{"compound": "orthorhombic La4N2S3", "space_group": "Pnnm", "method": "hybrid DFT (HSE06)", "volume [Å³/atom]": 24}
{"compound": "tetragonal HfCaNa2H8", "space_group": "I-4", "method": "DFT (r2SCAN)", "volume [Å³/atom]": 12}
{"compound": "rhombohedral RbF3", "space_group": "R-3m", "method": "PBE0", "volume [Å³/atom]": 25}
{"compound": "triclinic BeB3P3O13", "space_group": "P1", "method": "DFT (r2SCAN)", "volume [Å³/atom]": 11}
{"compound": "Ca2EuP2", "space_group": "P-3m1", "method": "DFT (r2SCAN)", "volume [Å³/atom]": 28}
{"compound": "tetragonal NiTa2", "space_group": "I4/mmm", "method": "DFT (PBE)", "volume [Å³/atom]": 16, "experimental value": "NiTa2 (I4/mcm): volume 15.69 Å³/atom (diffraction)"}
{"compound": "cubic Lu2SrO4", "space_group": "Fd-3m", "method": "r2SCAN+U", "volume [Å³/atom]": 16}
{"compound": "orthorhombic KB2H7", "space_group": "Iba2", "method": "DFT (r2SCAN)", "volume [Å³/atom]": 11}
{"compound": "Sr2TaMoO6", "space_group": "Fm-3m", "method": "DFT (r2SCAN)", "volume [Å³/atom]": 13}
{"compound": "trigonal Pd2Sr3", "space_group": "P-3m1", "method": "DFT (r2SCAN)", "volume [Å³/atom]": 31}
{"compound": "BaNi5Sb3", "space_group": "Cmcm", "method": "DFT (r2SCAN)", "volume [Å³/atom]": 18}
{"compound": "orthorhombic SiH3Cl", "space_group": "Cmc21", "method": "r2SCAN+D4", "volume [Å³/atom]": 17}